DFT results

## orthorhombic MgCu2SiS2Se2(110) slab (No. 42), film thickness 5.5 Å
r2SCAN results
EA: 4.0 eV

## orthorhombic zinc selenite (No. 62)
r2SCAN results
computed largest eigenvalue gap in the neighborhood of the Fermi level: 4.187 eV
computed energy of the lowest unoccupied state relative to the highest occupied state: 4.187 eV

## damiaoite (PtIn2), Cd atom occupying a Pt lattice site, 25% Cd-doped
r2SCAN results
lattice parameter a: 6.503 Å
average bond length at the dopant site (8 nearest neighbors): 2.908 Å
relative variation of the volume per atom: 4.364 %

## trigonal CsHgInCl6 (No. 149)
r2SCAN results
computed band gap: 3.4 eV

## monoclinic Cs2SrSn2S4 (No. 12)
HSE06 results
ΔE_f: -1.2 eV/atom

## orthorhombic LaCrS3 (No. 62)
r2SCAN results
lattice parameter a: 7.904 Å
cell length b: 3.823 Å
cell length c: 13.19 Å
experiment: a = 7.87, b = 3.85, c = 13.34 Å (on the paper's own axes)

## tetragonal gallium(III) antimonide(001) slab (No. 136), film thickness 8.7 Å
LDA results
EA: 4.4 eV
experiment: GaSb (F-43m): electron affinity = 4.08 eV

## hexagonal Co3Zn(11-20) slab (No. 187), film thickness 7.5 Å
LDA results
remark: doubtful
spin polarization near the Fermi level: -63.47 %

## tetragonal MgPd5Al4(110) slab (No. 123), film thickness 4.3 Å
r²SCAN+D3(BJ) results
surface energy per unit area: 1.7 J/m^2

## tetragonal Ti2Mo2N3 (No. 139), neutral N vacancy (next to 4 Mo and 2 Ti), 35-atom supercell, referenced to the pure elements
MS-PBEl results
remark: doubtful: it includes the strain energy of another functional's geometry
formation enthalpy: 1.9 eV

## tetragonal RhAg8(110) slab (No. 139), film thickness 12.0 Å
LDA (VWN) results
remark: doubtful: it includes the strain energy of another functional's geometry
surface energy per unit area: 1.3 J/m^2

## rhombohedral Pt3Cu5 (No. 166), neutral Pt on the Cu site (site 1 of 3), 32-atom supercell, Cu-rich conditions
HSE06 results
remark: doubtful: it includes the strain energy of another functional's geometry
formation enthalpy: 0.6 eV